Simulation summary

Compound & Space group & Case & measured & Method & Atomic volume [A^3/atom] \\
\hline
YAl$_{3}$O$_{6}$ & R3 & - & - & r2SCAN+D3(BJ) & 9.5 \\
Ti3Ir2PtAl3 & P-62m & - & - & DFT-LDA & 14.8 \\
YAgSSe & Cmm2 & - & - & r2SCAN+D3(BJ)-ATM & 22.9 \\
La$_{2}$Pd$_{4}$PtAu$_{3}$Ag$_{2}$ & Pm & - & - & r²SCAN & 19.2 \\
MgZrCuAg & F$\bar{4}$3m & - & - & HSE & 17.7 \\
LaCoIn$_{5}$ & P4/mmm & - & - & PET-OMat-S (machine-learned potential) & 24.0 \\
YNiHgSi$_{2}$ & I$\bar{4}$m2 & - & - & optB86b-vdW & 17.3 \\
Al$_{6}$P$_{5}$As & C222 & - & - & GFN1-xTB (tight binding) & 21.5 \\
CaMgYWO6 & Cm & - & - & r²SCAN & 12.5 \\
BaAl2Ga2 & I4/mmm & - & - & GGA-PBEsol & 21.8 \\
TaPt$_{2}$SSe$_{5}$ & P3m1 & biaxially strained by +0.8% in the (0001) plane & - & rVV10 & 22.3 \\
CaScTiPt$_{2}$ & I$\bar{4}$m2 & - & - & PET-OMAD-S (machine-learned potential) & 20.7 \\
LaAuZn$_{2}$Ge & Fmm2 & - & - & HSE12s & 20.6 \\
Zn$_{9}$Al$_{2}$Ga & P$\bar{1}$ & - & - & PET-OMat-S (machine-learned potential) & 15.9 \\
PbCd$_{2}$Te$_{3}$ & Imm2 & - & - & SCAN & 38.6 \\
CuAl$_{3}$ & P2$_{1}$/m & - & - & r2SCAN+SOC & 14.6 \\
Ba2CuAl7 & P-4m2 & - & - & GGA-PBEsol & 22.2 \\
VZn3 & Pm-3m & - & volume 14.24 Å³/atom (diffraction) & r2SCAN+D3(BJ)-ATM & 13.3 \\
In$_{2}$AlGa$_{3}$As$_{4}$P$_{2}$ & Cm & - & - & HSE & 23.8 \\
BaSF & C2/m & - & volume 22.68 Å³/atom (293 K, diffraction) & GGA-PBEsol & 22.1 \\
Sc$_{3}$Ir$_{2}$Tl & P4/mmm & - & - & HSE & 18.9 \\
Sc3CuIn2Al3 & P-62m & - & - & GGA-PBEsol & 18.8 \\
orthorhombic beryllium silicon nitride & Pna2$_{1}$ & pressure: 2.5 GPa & BeSiN2 (Pna21) at ambient pressure: volume 8.36 Å³/atom (diffraction) & PET-OMat-S (machine-learned potential) & 8.4 \\
Cs$_{5}$AgCl$_{4}$ & I4/mmm & - & - & GGA-PBEsol & 42.6 \\
LiNbO3-type magnesium metasilicate & - & pressure: 4.5 GPa & MgSiO3 (Pbca) at ambient pressure: volume 10.40 Å³/atom (diffraction) & PET-OMat-S (machine-learned potential) & 8.5 \\
InClBr$_{2}$ & Cm & - & - & rVV10 & 30.2 \\
Pd7Cd & Fm-3m & -2.4% uniaxial strain along [110] & - & MACE-MPA-0 (machine-learned potential) & 15.9 \\
HgCd$_{3}$Te$_{4}$ & Amm2 & - & - & LDA+SOC & 33.0 \\
HfNiBi & F-43m & - & - & HSE & 19.8 \\
V$_{3}$Mo$_{2}$ & R$\bar{3}$m & pressure: 6 GPa & - & GGA-PBEsol & 13.5 \\
MgHgO2 & R-3m & at 8 GPa & - & TM & 12.4 \\
AlGa$_{2}$P$_{2}$Sb & Cm & biaxially strained by -2% in the (100) plane & - & DFT-LDA & 21.6 \\